* Ru2TiGe in Fm-3m, temperature: 300: r²SCAN+rVV10 (remark: without scattering by electrons) max. principal κ_L (300 K, BTE, r2SCAN) 27.80 W/(m K), average lattice thermal conductivity κ_L at 300 K without isotope scattering (Boltzmann transport equation, r2SCAN) 35.61 W/(m K), κ_L along a at 300 K (BTE, r2SCAN) 27.80 W/(m K), b-axis lattice thermal conductivity at 300 K from the Boltzmann transport equation with r2SCAN 27.80 W/(m K), lattice contribution to the c-axis thermal conductivity at 300 K from Boltzmann transport theory at the r2SCAN level 27.80 W/(m K) [experiment: thermal conductivity = 11.2 W/(m K) (polycrystal, 300 K, less the electrons' part, PPMS thermal transport)]